At the DFT (r2SCAN) level, BaMgGa3 (No. 119) shows a V/N of 24 Å^3/atom.

At the rVV10 level, Si2Se3 (No. 166) (lattice parameters set to Ge2Se3 values) shows an electronic density of states near the Fermi level (within about 0.2 eV) of 0.340 states/eV per atom.

At the DFT (r2SCAN) level, ordered Hf2Zr0.5Ti0.5N2 (No. 10) shows an average distance from Zr to its 6 nearest neighbors of 2.263 angstrom and an average distance from Ti to its 6 nearest neighbors of 2.209 angstrom.

According to hybrid DFT (HSE06), L12-ordered CrPt3 (+1.5% (001) biaxial strain, out-of-plane dimension fixed) has a calculated bandgap of 0.0 eV.

At the DFT (r2SCAN) level, CsPbTlCl6 (No. 149) (biaxial ε∥ = +1%, (11-20) plane) shows an energy relative to the unstrained structure of 0.194 meV atom⁻¹ and a mean in-plane stress (negative in compression) of 0.084 GPa.

According to HISS, moganite (SiO2) (C2/c) (+1.5% biaxial strain in the (010) plane, other dimensions held) has a calculated minimum vertical band gap of 8.953 eV. In experiments on unstrained SiO2 (P42/mnm), the optical gap is 8.75 eV (single crystal, 290 K, optical absorption threshold).

According to DFT (r2SCAN), La2AuNi2 (No. 71) has an electronic density of states near the Fermi level (within about 0.2 eV) of 0.777 states/eV per atom, a free-carrier plasma energy averaged over all directions of 3.630 eV and a direction-averaged resistivity scaling figure of merit (ρ0λ) of 15.82 10⁻¹⁶ Ω m².

According to mBJ, half-Heusler TiIrSb (+2.4% strain along the [110] axis, no transverse cell relaxation) has a calculated bandgap of 1.1 eV. Experiment gives unstrained TiIrSb (F-43m) an optical gap of 2.4 eV (diffuse reflectance).

At the rMS-RPBEl level, Y2BiO2 (No. 139) (biaxial ε∥ = +2.4%, (100) plane) (remark: doubtful) shows an energy relative to the unstrained structure of 6.370 meV atom⁻¹.

According to hybrid DFT (HSE06), Sc2Ni2Ge (Immm) (+2% biaxial strain in the (010) plane) (remark: without LO-TO splitting) has an ω_max(Γ) of 271 cm⁻¹.

At the optB88-vdW level, BaPt2In (No. 166) shows a V/N of 26 Å^3/atom.

At the hybrid DFT (HSE06) level, CoIrAg (No. 107) (lattice parameters set to CoNiAg values) shows an electronic density of states near the Fermi level (within about 0.2 eV) of 0.353 states/eV per atom, a spin polarisation in the vicinity of the Fermi level of -22.82 % and a highest spin magnetic moment among all atomic sites of 2.272 μ_B.